Al4PAs3 (Amm2)
functional: SCAN
remark: doubtful: it includes the strain energy of another functional's geometry
energy per atom referenced to the I-42m atomic arrangement: 2.596 meV/atom

aluminum nitride, (0001) in-plane biaxial strain of +1.5%, no out-of-plane cell relaxation
functional: HSE03
calculated electronic band gap: 4.9 eV
experiment: unstrained AlN (adamantine, P63mc): band gap 6.2 eV (300 K)

NaAg3I4 (P-43m)
functional: vdW-DF-C09
E_form: -0.7 eV/atom

V2MnCoAs2 (R3m)
functional: MACE-MPA-0 (machine-learned potential)
volume per atom: 14 A^3/atom

AuInSn2 (P4mm)
functional: GGA-PBEsol
E_form: -0.1 eV/atom

K2TaNbO6 (P4/mmm), shear strain of +1.2% between the [100] and [001] directions
functional: GGA-PBEsol
remark: doubtful
conduction-band effective mass: 0.39 mₑ

YAgTe2 (P-421m), +2% uniaxial strain along [110]
functional: GGA-PBEsol
remark: without LO-TO splitting
highest phonon wavenumber at q = 0 (without LO–TO splitting): 177 cm⁻¹

Ta5NbC6 (P-3m1)
functional: PET-MAD-S 1.6 (machine-learned potential)
volume per atom: 11 A^3/atom

TaInS2 (P-6m2), uniaxial strain ∥ [1-100]: +1.5%, transverse dimensions constant
functional: AM05
calculated electronic band gap: 0.0 eV

tungsten disulfide, two-dimensional crystal, isotropic in-plane strain of +1%
functional: GFN1-xTB (tight binding)
remark: without LO-TO splitting
highest phonon wavenumber at q = 0 (without LO–TO splitting): 443 cm⁻¹

ZnGeO2 (Cmc21)
functional: GGA-PBE
remark: doubtful: it includes the strain energy of another functional's geometry
E_form: -1.1 eV/atom

ScCu2InO4 (C2/m), (010) plane strained biaxially by -1.5%
functional: LDA
remark: doubtful
hole conductivity effective mass (directional harmonic mean): 1.771 mₑ

AlC2N (P2221)
functional: SevenNet-0 (machine-learned potential)
volume per atom: 8 A^3/atom

HfZrCl8 (P2)
functional: PBE+D3(BJ)
volume per atom: 27 A^3/atom

HfZrN2F2 (P-4m2), +3% uniaxial deformation along [110]
functional: PET-MAD-S 1.6 (machine-learned potential)
volume per atom: 12 A^3/atom

NbReS4 (P-6m2)
functional: rev-vdW-DF2
volume per atom: 18 A^3/atom

KGeAsCl2 (P-6m2), at 1.5 GPa
functional: LDA
density of states within about 0.2 eV of the Fermi energy: 1.044 states/eV per atom

CoO (I-4m2), +2.4% shear strain between [110] and [001]
functional: rigid-ion Morse (force field)
remark: doubtful
energy relative to the unstrained structure: 1.332 meV/atom
shear stress τ: 1.481 GPa

Fe4PtNi3 (Cmmm)
functional: GGA-PBE
volume per atom: 12 A^3/atom

rhombohedral lanthanum manganite, ↑↓↑↓ spin stacking of (0001) planes
functional: GGA-PBE
remark: doubtful: it includes the strain energy of another functional's geometry
ΔE vs. FM start: 187.3 meV per Mn atom

Tl2O3 (R-3c)
functional: LDA
remark: doubtful
second-order elastic constant C44: 31.95 GPa
Poisson's ratio (Voigt–Reuss–Hill average): 0.368
aggregate compressional wave velocity VP: 4.106 km s⁻¹
speed of sound (shear waves, polycrystal): 1.875 km s⁻¹
ΘD (elastic): 260.0 K

GeBiSbS4, two-dimensional crystal, isotropic in-plane strain of +1%
functional: r2SCAN+rVV10
remark: doubtful
valence band maximum below the vacuum level: 5.9 eV

YReMn11 (Imm2)
functional: GGA-PBE
E_form: 0.0 eV/atom

W2S3Se, two-dimensional crystal
functional: HSEsol
calculated direct band gap: 2.369 eV

KCu2Se2 (I4/mmm), pressure: 1.5 GPa
functional: GGA-PBE
cell parameter a: 3.945 Å
lattice parameter c: 13.66 Å
crystallographic density Dx: 5.064 g/cm^3
average nearest-neighbour interatomic distance: 2.651 Å
⟨d⟩ from the Cu site to its 4 NNs: 2.465 Å

HfPtS2Se2, two-dimensional crystal, isotropic in-plane strain of +3.2%
functional: LDA
remark: doubtful
valence band maximum below the vacuum level: 6.2 eV

fluorite-type platinum dialuminide (Fm-3m)
functional: GGA-PBEsol
second-order elastic constant C44: 47.03 GPa

manganese telluride (I-4m2)
functional: CHGNet 0.3.0 (machine-learned potential)
remark: doubtful
volume per atom: 33 A^3/atom
experiment: MnTe (P63/mmc): volume 25.08 Å³/atom (diffraction)

ZrSe2 (P-3m1), -4.5% uniaxial strain along [11-20]
functional: GFN1-xTB (tight binding)
remark: doubtful: it relaxed to a cell whose proportions differ from the given one's by over 8%
energy relative to the unstrained structure: 12.05 meV/atom
σ_uniaxial (tensile > 0): -3.608 GPa

Cu4Ga2O7 (P63/mmc)
functional: GGA-PBEsol
magnetization M: 0.2 μ_B/atom

HfSTe, sheet
functional: GGA-PBE
remark: without LO-TO splitting
highest phonon wavenumber at q = 0 (without LO–TO splitting): 284 cm⁻¹

WSeTe (Cm)
functional: rVV10
d_min(Te–first shell): 2.746 Å
longest Te–X distance (X = first-shell neighbor): 2.768 Å